| formula | symmetry | system | theory | remark | result | expt. |
|---|---|---|---|---|---|---|
| PtPdGe2 | Pmn2_1 | +2% uniaxial strain along [100], other dimensions held | DFT-PBE | - | average nearest-neighbor distance 2.519 Å; min. Pd–1NN distance 2.511 Å; longest center-to-vertex distance in the Pd coordination polyhedron 3.055 Å | - |
| Bi2STe2 | R3m | at 4.5 GPa | PBE+D3(BJ) | - | lattice constant a 4.162 Å; c lattice constant 27.95 Å; volumetric mass density 8.375 g cm⁻³; average nearest-neighbor distance 2.922 Å; min. Te–1NN distance 2.985 Å; longest center-to-vertex distance in the Te coordination polyhedron 3.217 Å | Bi2STe2 (tetradymite, R-3m) at ambient pressure: density = 7.4 g/cm³ |
| ordered In0.5Ga0.5S0.25Se0.75 | P3m1 | -1.5% biaxial strain in the (0001) plane | HSE06@PBE | - | theoretical band gap 1.45 eV | - |
| InBAs2 | P-4m2 | +4.5% biaxial strain in the (001) plane, other dimensions held | DFT-PBE | - | average nearest-neighbor distance 2.375 Å; min. In–1NN distance 2.661 Å; longest center-to-vertex distance in the In coordination polyhedron 2.661 Å | - |
| Pb3Sn3S5Se | Cm | -3% biaxial strain in the (001) plane | DFT (LDA) | - | direction-averaged in-plane stress σ_ip (positive for tension) -3.002 GPa | - |
| YSi2 | P6/mmm | - | DFT-PBEsol | - | volumetric mass density 4.317 g cm⁻³; average nearest-neighbor distance 2.585 Å; lattice constant a 4.075 Å; c lattice constant 3.881 Å; ⟨d_NN⟩ (Si site, 3-fold coordination) 2.353 Å | density = 4.265 g/cm³ (hexagonal, X-ray), a = 3.85, c = 4.14 Å (AlB2 type) |
| ordered AlSe0.5S0.5 | Pmn2_1 | - | r²SCAN+D3(BJ) | doubtful: it includes the strain energy of another functional's geometry | ΔE_f -0.88 eV atom⁻¹ | - |
| HfZrNbN3 | P-3m1 | +1% uniaxial strain along [11-20] | DFT-PBE | - | c lattice constant 15.57 Å; volumetric mass density 9.698 g cm⁻³; average nearest-neighbor distance 2.239 Å; min. Zr–1NN distance 2.276 Å; longest center-to-vertex distance in the Zr coordination polyhedron 2.311 Å; average lateral strain -0.319 % | - |
| MnFePtNi | Pmm2 | - | DFT-PBE | - | ΔE_f -0.15 eV atom⁻¹ | - |
| 2H-gallium monophosphide | - | - | DFT-PBE | - | cell volume per atom 20.9 A^3/atom | GaP (F-43m): volume = 20.24 Å³/atom (diffraction) |
| ordered In0.75Ga0.25P0.5As0.5 | Cm | -1.6% biaxial strain in the (010) plane | DFT-PBE | doubtful: the gap is so narrow that the bands may be crossed or inverted | theoretical min. direct gap 0.104 eV | - |
| Th2Ag | I4/mcm | - | DFT (r2SCAN) | without LO-TO splitting | ω_max(Γ) 149 cm⁻¹ | - |